## SrCo2As2 (space group I4/mmm), neutral Co vacancy, 25-atom cell
r2SCAN meta-GGA results
density of states within about 0.4 eV of the Fermi level: 0.599 states/eV per atom
spin polarisation near the Fermi level: 16.12 %
net spin moment of the cell: 4.998 μB
largest spin moment on one atom: 0.787 μB

## WSSe (space group P-3m1), sheet, 1 layer
r2SCAN meta-GGA results
electron effective mass: 0.33 electron masses

## Hf2SSeTe2 (space group Pm), sheet, 2 layers
PBE+D3(BJ) results
remark: doubtful
work function: 4.79 eV

## CdTe
DFT-LDA results
volume: 33.1 Å³ per atom
measured: volume = 34.01 Å³/atom (diffraction)

## ReCs₂Cl₆ (space group Fm3̄m, no. 225), point defect S_Cl, site fraction 1/24
MACE-MPA-0 (machine-learned potential) results
substitution energy: 1.62 eV

## SnMnSrBaO₆ (space group P3m1, no. 156)
AM05+U results
electron effective mass: 1.88 electron masses

## AlTlPAs (space group P3m1, no. 156)
DFT (PBEsol) results
calculated band gap: 0.19 eV

## FeMn, slab model of the (101) surface, t_film ≈ 8 Å, surface ∥ parent {111}_cubic, outermost Mn → Pt
DFT (PBE) results
remark: doubtful: the cells may be in different spin or electronic states, so their differences needn't come from the stated change
magnetic moment: 0.59 μB per atom

## Y4C4IBr3, sheet
DFT (PBEsol) results
remark: doubtful
density of states within about 0.4 eV of the Fermi level: 0.238 states/eV per atom

## Ge₃Si₃N₈ (space group Imm2, no. 44), point defect Al_Si (6-fold site), site fraction 1/6
DFT (PBE) results
lattice constant a: 5.709 Å
lattice constant b: 5.719 Å
lattice constant c: 8.079 Å
mean distance from the doped site to its 6 nearest neighbours: 1.997 Å
change in volume per atom: 1.144 %

## Cr₂HgS₄ (space group I4₁/amd, no. 141), point defect Cu_Hg, site fraction 1/4
DFT (PBEsol) results
remark: doubtful
density of states within about 0.4 eV of the Fermi level: 0.207 states/eV per atom
spin polarisation near the Fermi level: 77.64 %

## NbBiC₂ (space group R3m, no. 160), 2D sheet, thickness 1 layer
PBE+D3(BJ) results
formation energy: 0.85 eV per atom

## MgGe₃O₄ (space group Amm2, no. 38)
rVV10 results
volume: 15.2 Å³ per atom

## Th3B2C3 (space group P2/m), Ga substituting for B, 1 in 8
r2SCAN meta-GGA results
density of states within about 0.4 eV of the Fermi level: 0.346 states/eV per atom

## TlNa, slab model of the (001) surface, ca. 8 Å thick, outermost sodium exchanged for silver
PBE+D3 results
work function: 3.80 eV

## GaSb
DFT (PBE) results
volume: 30.0 Å³ per atom

## Cu2Sb-type MnAlGe (space group P4/nmm), (100) surface, 3.9 Å film
MACE-MPA-0 (machine-learned potential) results
surface energy: 1.31 J/m²

## Ti₂CN (space group P1̄, no. 2), neutral point defect V_Ti (next to 4 C and 2 N), 32-atom cell, μi = μi(pure element)
PET-OMAD-S (machine-learned potential) results
formation energy: 6.60 eV

## Na2WO4 (space group Fd-3m)
DFT (PBEsol) results
volume: 13.5 Å³ per atom
measured: volume = 13.59 Å³/atom (298 K, diffraction)

## SnO₂ (space group P6₃mc, no. 186), 2D sheet, number of layers: 2
DFT-LDA results
remark: doubtful
ionization energy: 8.83 eV
measured: SnO2 (rutile, P42/mnm): ionisation energy = 8.5 eV

## Mg₃Li₂As₂S (space group P4/mmm, no. 123)
DFT (PBE) results
lattice constant a: 3.862 Å
lattice constant c: 9.751 Å

## Sn₃SiO₈ (space group Immm, no. 71), neutral point defect V_O (next to 1 Si and 2 Sn), supercell size: 36 atoms
DFT (PBEsol) results
mean outward shift of the defect site's first shell of neighbours: -0.054 Å
largest shift of a host atom: 0.211 Å

## Sn₂S₃Se (space group C2/m, no. 12)
PET-OMAD-S+D3(BJ) (machine-learned potential) results
volume: 21.8 Å³ per atom

## In₂SeS (space group P6₃mc, no. 186), 2D sheet, number of layers: 2
HSE06@PBE results
calculated band gap: 1.84 eV